DFT results

With r2SCAN+U+rVV10, we obtain for PbCrO3 (R3c) a volume of 11 Å^3/atom.
With DFT-r2SCAN, we obtain for rhombohedral La4 Mn3 O12 (R-3) a volume of 12 Å^3/atom.
Calculations on Mg2CrRuO6 (R3) with r2SCAN+U yield an enthalpy of formation of -2.2 eV/atom.
With r2SCAN+rVV10, we obtain for ε-iron(III) oxide-hydroxide a modulus of rigidity (G) of 89 GPa and a Young's modulus of elasticity of 221 GPa.
With DFT-r2SCAN, we obtain for rhombohedral Cu1 Na4 P2 (R-3m) a volume of 24 Å^3/atom.
With r2SCAN+U, we obtain for tetragonal Br10 Ce2 Cs1 La1 (I4/mmm) a density ρ of 4.83 g/cm^3 and an energy relative to the most stable decomposition products of 37 meV per atom.
Calculations on trigonal P2 Te1 Th2 (P-3m1) with r2SCAN+rVV10 yield a density ρ of 7.43 g/cm^3, an energy relative to the most stable decomposition products of 138 meV per atom and an atomisation energy per atom of 5.90 eV/atom.
With DFT-HSE06, we obtain for orthorhombic HgF2 (mercury(II) fluoride) (Pmm2) a computed band gap Eg of 1.6 eV.
With DFT-r2SCAN, we obtain for cubic Au1 Mg4 (P213) a net spin moment of 0.0 μ_B/atom.
With r2SCAN+rVV10, we obtain for trigonal As2 B1 Ta2 (P-3m1) a density ρ of 10.11 g/cm^3, an atomisation energy per atom of 6.23 eV/atom and a total DOS at the Fermi energy of 0.432 per eV per atom.
Calculations on chalcopyrite magnesium silicon nitride with DFT-HSE06 yield a computed smallest valence-to-conduction band separation at the same k-point of 4.97 eV, a density ρ of 3.17 g/cm^3 and an energy relative to the most stable decomposition products of 33 meV per atom. As measured, MgSiN2 (Pna21) has a smallest direct gap of 6.35 eV (film, optical transmittance) and a density of 3.12 g/cm³ (X-ray density, X-ray powder diffraction).
Calculations on TlLaHf2S6 (Pmc21) with r2SCAN with spin-orbit coupling yield a r²SCAN spin-splitting energy ΔE at the VBM of 3 meV, a r²SCAN spin-splitting energy ΔE at the CBM of 55 meV, a Rashba parameter at the conduction band minimum (r2SCAN) of 0.40 eV Å, a proportion of conduction band edge spin polarization along one axis, r2SCAN meta-GGA of 93 % and a r2SCAN overall share of conduction-band-edge spins along a single axis of 90 %.
With DFT-r2SCAN, we obtain for orthorhombic Ge1 Ir1 (Pnma) a net spin moment of 0.0 μ_B/atom.
Calculations on rhombohedral B2 Fe1 O6 Y1 (R32) with r2SCAN+U yield a volume of 10 Å^3/atom.
With r2SCAN+rVV10, we obtain for rutile-type iridium dioxide a density ρ of 11.78 g/cm^3, an energy relative to the most stable decomposition products of -245 meV per atom, an atomisation energy per atom of 5.42 eV/atom and a total DOS at the Fermi energy of 0.46 per eV per atom. In experiments on it, the density is 11.7 g/cm³ (tetragonal, 298 K) and the cohesive energy is 4.6736 eV per atom (tetragonal, 0 K).
With DFT-r2SCAN, we obtain for monoclinic B1 Ba1 C1 O6 Y1 (P21/m) an enthalpy of formation of -2.9 eV/atom.